1. Cd5ZnTe6 in P31m, (10-10) surface, 13.6 Å film: DFT-HSE06 calculated band-gap energy 2.17 eV
2. BaIn2Ir (11-20) in R3m, 7.0 Å slab: HSEsol calculated band-gap energy 0.00 eV
3. FeGa2Y8 (110) in C2/m, 4.8 Å slab: HSEsol calculated band-gap energy 0.00 eV
4. Ga4GeSb2Te in I-42m: r²SCAN+SOC calculated band-gap energy 0.25 eV
5. Ge2Sn in Imma: DFT-PBEsol calculated band-gap energy 0.00 eV
6. Ag2Cu7 in P-31m, (11-20) surface, 9.1 Å film: DFT-HSE06 calculated band-gap energy 0.00 eV
7. AgNi3SbSn2 (010) in Cm, 6.2 Å slab: DFT-HSE06 calculated band-gap energy 0.00 eV
8. Co4FeGa8Ru in P4/mmm: PBEsol+DMFT calculated band-gap energy 0.00 eV
9. Al4MgY, (100) slab, approximately 9 Å in thickness, {11-20}-oriented in the parent hexagonal frame, cadmium in place of the outermost magnesium: HSEsol calculated band-gap energy 0.00 eV
10. wurtzite-derived Mg2SbN3 in Cmc21: DFT-PBEsol calculated band-gap energy 1.44 eV
11. N2SeZr2 in P6_3/mmc: HISS calculated band-gap energy 1.55 eV
12. Bi2NiZr4 (101) in I4/mcm, 9.2 Å slab: DFT-HSE06 calculated band-gap energy 0.00 eV
13. Cl6MgV2 in C2/m, 2D sheet, 2 ML: HSE12 (remark: not the ground state) calculated band-gap energy 4.90 eV
14. AlPt6Y2, (001) slab, thickness: approx. 12 Å, indexing: ordered cell, substitution: Cu for outermost Pt: DFT-r2SCAN calculated band-gap energy 0.00 eV
15. Au2Rb2SeTe in Amm2: DFT-HSE06 (remark: doubtful: the cells may differ in a second way, such as a distortion that only some of them made, so their differences needn't come from the stated change) calculated band-gap energy 2.58 eV
16. Fe4Hf5Ta (110) in P4/mmm, 4.4 Å slab: DFT-HSE06 calculated band-gap energy 0.00 eV
17. O6SrTa2 (11-20) in P-31m, 7.9 Å slab: HISS calculated band-gap energy 6.65 eV; vs lab value: bulk O6SrTa2 (Pnma): band gap = 4.4 eV (powder, diffuse-reflection absorption spectroscopy)
18. La3In2Ga2 in C2/m, (010) surface, 10.4 Å film: HISS calculated band-gap energy 0.00 eV
19. L12 MnPt3 (311) in Pm-3m, 5.8 Å slab: DFT-HSE06 calculated band-gap energy 0.00 eV
20. NaCrSe2 in R3m, (11-20) surface, 9.3 Å film: DFT-PBEsol calculated band-gap energy 0.00 eV
21. Ba2BiKO5 (100) in Immm, 8.6 Å slab: DFT-r2SCAN calculated band-gap energy 1.74 eV
22. Al3Cu (11-20) in R-3m, 5.6 Å slab: DFT-HSE06 calculated band-gap energy 0.00 eV
23. OSc6Sn2 (111) in Fm-3m, 5.1 Å slab: DFT (LDA) calculated band-gap energy 0.00 eV
24. CsF6Os in R-3m: r²SCANh calculated band-gap energy 3.24 eV